DFT results

| compound | symmetry | theory | remark | highest zone-center phonon [cm⁻¹] | lab value |
|---|---|---|---|---|---|
| orthorhombic diantimony triselenide | - | PET-MAD, harmonic, on a structure that the potential relaxed and DFT didn't | without LO-TO splitting | 222 | highest zone-centre phonon = 213.3 cm⁻¹ (orthorhombic Pbnm, single crystal, Raman spectroscopy) |
| EuPd2Si2 | I4/mmm | vdW-DF2 | without LO-TO splitting | 312 | highest zone-centre phonon = 339 cm⁻¹ (tetragonal ThCr2Si2-type, single crystal, 300 K, Raman scattering) |
| α-copper(I) gallium oxide | - | SCAN | without LO-TO splitting | 719 | highest zone-centre phonon = 729 cm⁻¹ (rhombohedral delafossite, Raman spectroscopy) |
| HgTe (mercury(II) telluride) | F-43m | r2SCAN+D4 | without LO-TO splitting | 104 | HgTe (zinc blende, F-43m): highest zone-centre phonon = 116 cm⁻¹ (film, 1.5 K, resonant Raman scattering) |
| orthorhombic neodymium gallium oxide | - | r2SCANh | without LO-TO splitting | 712 | - |
| zinc-blende copper monobromide | - | LAK | without LO-TO splitting | 116 | highest zone-centre phonon = 135 cm⁻¹ (77 K, inelastic neutron scattering) |
| LiV3O8 (lithium trivanadate) | P21/m | RPBE | without LO-TO splitting | 1015 | - |
| CdSiP2 (cadmium silicon diphosphide) | I-42d | AM05 | without LO-TO splitting | 474 | - |